Calculated properties

Formula, Symmetry, System, Functional, Remark, Result, observed
elemental silicon-I, -, "substitutional Co dopant (CoSi), net spin 1 μB at charge 0 and 2 μB at charge -1", DD-r²SCAN, may be a broken-symmetry spin state, ε(0/1-) − E_v 0.58 eV; E_c − ε(0/1-) 0.57 eV, "Si (Fd-3m): defect level above the valence band = 0.39 eV (for Co, acceptor), defect level below the conduction band = 0.52 eV (for Co, acceptor, optical)"
"Zr-doped InGaZnO4 (R3m, 11.1% of Zn sites substituted, 1.4×10²¹ cm⁻³)", -, "crystal with Ga and Zn in separate layers, periodic array of neutral dopants, at the undoped r2SCAN lattice, no spin-orbit coupling", HSE06 on r²SCAN geometries, not checked against measurements, average energy of the resonant Zr d level in the conduction band (VBM = 0) 6.23 eV; lower edge of the resonant Zr d level in the CB with respect to the VBM 6.17 eV; Zr d-level top in the CB (relative to VBM) 6.37 eV; occupied fraction of the conduction-band zirconium d level 0.0 %; degree of localisation on Zr of the Zr d level in the conduction band 65 %, -
amorphous InGaZnO4 of low density (5.24 g/cm³), -, "Ga atom (bonded to 4 O at 1.78 to 1.92 Å), defect-free, quenched sample 4", r²SCAN with semicore states, such values missed their lab check; a learned potential made the glass, ⁷¹Ga QCC (C_Q) -29.0 MHz, -
gaseous RhO3⁺, -, "triplet, cation of: rhodium trioxide", ωB97X-D3(BJ), a ground state's spin is unsure, "harmonic vibrational wavenumber (mode 1 of 6, in increasing order) 206 1/cm; harmonic vibrational wavenumber (mode 2 of 6, in increasing order) 232 1/cm; harmonic vibrational wavenumber (mode 3 of 6, in increasing order) 265 1/cm; harmonic vibrational wavenumber (mode 4 of 6, in increasing order) 664 1/cm; harmonic vibrational wavenumber (mode 5 of 6, in increasing order) 727 1/cm; harmonic vibrational wavenumber (mode 6 of 6, in increasing order) 782 1/cm", -
MgF2(110), -, "reaction Mg* + 2 F* + 2 H2(g) → Mg vacancy + MgH2(g) + 2 HF(g) at a top Mg atom (originally bonded to 5 F), 1.58 nm² cell", r²SCAN+rVV10, this method missed its lab check on which materials etch, overall reaction energy per atom removed 9.69 eV, -
polar orthorhombic (Pca21) ZrO2 with Y on 6.25% of the cation sites and Nb on 6.25% of the cation sites, -, "clamped to the polar phase's (001) plane at 0% biaxial strain, in its own lowest orientation, one quasi-random Zr28Y2Nb2O64 cell", HSE06 on r²SCAN+rVV10 geometries, not checked against measurements, relative energy with respect to the ferroelectric Pca2_1 film 0.0 meV per formula unit, -
gaseous SiH3N(C(CH3)(NCH(CH3)2))(CH(CH3)2), -, -, PBE0-D3(BJ), -, shortest C-H distance 1.090 Å; maximum C-H bond length 1.10 Å; minimum C–C bond length 1.500 Å; longest C-C bond length 1.52 Å; shortest C-N distance 1.280 Å; maximum C-N bond length 1.46 Å, -
Si46N32C26H28 model of a-SiCN:H at 21 at% H, -, "reaction Si-C + H2O → Si-OH + H-C of one molecule with one Si-C bond, at one 1.92 Å bond picked for a low transition state, with the attacked Si bonded to 1 H, 1 N and 2 C, and the leaving C to 1 H and 3 Si at angles of 97°, 112° and 133° to the bond", rev-vdW-DF2 on r²SCAN+rVV10 geometries, "barely checked against measurements; the glass is a bond-switching model; other bonds change too; this glass's gap and easiest reactions may be those of defects; probably about 0.2 eV too low, to judge by coupled cluster on molecules", saddle-point energy (isolated molecule + pristine glass taken as zero) 0.27 eV; barrier to reaction from the molecule's energetically most favourable state beside the bond 0.76 eV, -
amorphous In-Ga oxide (In:Ga = 1:2), -, "O atom (bonded to 2 In and 1 Ga at 1.83 to 2.09 Å), defect-free, quenched sample 2", HSE06 on r²SCAN geometries, such values missed their lab check; a learned potential made the glass, oxygen-17 quadrupolar coupling C_Q 4.57 MHz, -
CaCu2Si2, I4/mmm, -, r2SCAN, -, a-axis lattice constant 4.035 Å; length of lattice vector c 9.851 Å, "a = 4.04, c = 10 Å"
"breaking of the Si-N bond in a cluster model of SiCN, Si(CH3)(OH)2-NHSiH3, on reaction with H3PO4 in the aqueous phase", -, "3 further explicit waters, etchant at 1 mol/L, associative path", ωB97M-V/C-PCM//B3LYP-D4, this method missed its lab check; the change with temperature is unreliable; ωB97M-V's Si-N barriers are far below those from measured etch rates, log10 of the reaction rate per bond in 1/s from the Eyring equation at 80 °C with 1 M etchant 4.8; log10 of the reaction rate per bond in 1/s from the Eyring equation at 160 °C with 1 M etchant 4.2, -
gaseous RuCl2(CO)4, -, name: tetracarbonyldichlororuthenium, binary-encounter-Bethe (BEB) theory on Hartree-Fock orbitals with an ωB97M-V threshold, not checked against measurements; Hartree-Fock's electronic state may differ from DFT's, electron-impact TICS at 10 eV 0.108 Å²; electron-impact TICS at 12 eV 0.943 Å²; electron-impact TICS at 15 eV 2.95 Å²; electron-impact TICS at 20 eV 6.37 Å²; electron-impact TICS at 30 eV 12.7 Å²; electron-impact TICS at 50 eV 18.7 Å², -
"AlN (wurtzite), Sc content 33.3% of all cation sites, Sc in alternate (0001) layers only", -, "stress-free, Al32Sc16N48 cell, lowest unconstrained path found for polarization reversal in 48 formula units", r²SCAN+rVV10, -, V‡ per cation site 23.65 Å³; transition-state c/a ratio 1.588; calculated energy gap (at the transition state) 3.3 eV, -
monoclinic HfO2, P21/c, "S on O's site, on the O site with 3 Hf neighbours at a mean 2.08 Å, net spin 0 μB at charge +2 and 1 μB at charge +1", HISS, it has rearranged away from the named sites; one charge is never the lowest (negative U), "ΔQ (+2/+1) 4.18 amu^½ Å; max. atomic displacement, +2/+1 0.40 Å", -
wurtzite GaN, P63mc, "Si on Ga's site next to a vacancy of Ga, charge -1, spin 1/2, about C1 symmetry, nucleus: Ga with 4 N at 1.92 to 1.96 Å, 1.92 Å from the atom with the most spin, the lower in isotropic coupling's size of 2 such", DD-PBE0 on HSE06 geometries, -, ⁶⁹Ga quadrupole coupling constant 14.3 MHz; atomic spin population (Voronoi partitioning) -0.005 electrons, -
ScAl7N8, Cm, "Sn on Sc's site, an ordered alloy", HSE06, the host's gap may be too narrow; this method missed its lab check, ε(1+/1-) − E_v 4.68 eV; E_c − ε(1+/1-) 0.70 eV, -
2H-WSe2, P63/mmc, "Cl on Se's site next to interstitial H, 2H polytype, at the measured lattice, charge 0", r2SCAN, "such values missed their lab check, which had only other elements", "initial-state W 4f core-level binding-energy shift relative to the perfect crystal, averaged over 2 atoms 4.0 Å from the defect center -0.01 eV; initial-state Se 3d core-level binding-energy shift relative to the perfect crystal, averaged over 2 atoms 4.6 Å from the defect center -0.11 eV; initial-state Se 3d core-level binding-energy shift relative to the perfect crystal, averaged over 2 atoms 4.7 Å from the defect center 0.10 eV; initial-state W 4f core-level binding energy shift relative to the pristine crystal for an atom 5.1 Å from the defect center -0.09 eV", -
amorphous Ga-Zn oxide (Ga:Zn = 2:1), -, "Ga atom (bonded to 4 O; 2.95 Å from the defect) at an O vacancy (charge +2; the missing O was bonded to 2 Ga and 1 Zn; nearest metals Zn at 2.6 Å, Ga at 2.9 Å, Ga at 3.0 Å, Ga at 3.1 Å and Ga at 3.2 Å)", r2SCAN, such values missed their lab check; a learned potential made the glass, ⁷¹Ga QCC (C_Q) -29.9 MHz; quadrupole asymmetry parameter η 0.73, -
"P-O acid hydrolysis in PO(OH)2-OSi(OH)3 (cluster model of PSG, etchant: H3O⁺, solvent: water)", -, "3 further explicit waters, etchant at 1 mol/L, associative path", PBE0-D3(BJ)/SMD//B3LYP-D4, "this method missed its lab check; probably too high, as the hydronium must stay beside the bond", ΔG‡ at 25 °C (maximum rise in G from the reactants or any prior minimum) 117.8 kJ mol⁻¹; log10 of the reaction rate per bond in 1/s from the Eyring equation at 25 °C with 1 M etchant -7.8, -
surface dissociation step AlFI* + * → AlF* + I* on Al/Co-terminated CoAl(110), -, -, harmonic transition-state theory on RPBE//rev-vdW-DF2, a bond is so stretched that an adsorbate may be little more than its pieces, log10 of the forward rate constant in s⁻¹ at 200 °C 10.9; log10 of the forward rate constant in s⁻¹ at 300 °C 11.2; log10 of the forward rate constant in s⁻¹ at 400 °C 11.5, -
ruthenium at the coincidence-lattice interface of copper (111) with the nitrogen-terminated (0001) face of WC-type TaN, -, "one solute atom per 0.66 nm², matched at 4:3 surface cells, rotated by 30°, TaN strained by -0.6% and -0.6%", r2SCAN, "not checked against measurements; an idealized interface, with no sites tried inside the TaN; the fracture surfaces are metastable", free-surface segregation energy of a solute from a substitutional site in bulk Cu to the Cu fracture surface (negative if bound) 0.15 eV, -
zinc-blende GeSi, F-43m, "Hf on Si's site, ordered model, neutral", PBEsol, "from a small supercell, whose images affect the defect strongly", Hf self-force constant (same in all directions) 12.3 eV/Å², -
tungsten silicide (WSi2), I4/mmm, "randomly distributed substitutional B on Si sites, 5.8 per 100 lattice sites, or 9% of the Si sites", PBEsol, -, minimum B–B nearest-neighbor distance 2.05 Å; closest B···W contact 2.37 Å; closest B···Si contact 2.41 Å; minimum W–W nearest-neighbor distance 3.02 Å; closest W···Si contact 2.48 Å; minimum Si–Si nearest-neighbor distance 2.53 Å, -
product complex (PC) for the ligand exchange In(CH3)3(g) + AlCl3(g) → In(CH3)2Cl(g) + Al(CH3)Cl2(g), -, singlet, ωB97X-D3(BJ), -, Al-C bond distance (bond that forms during the reaction) 1.93 Å; Al-C MBO (bond formed on reaction) 1.13, -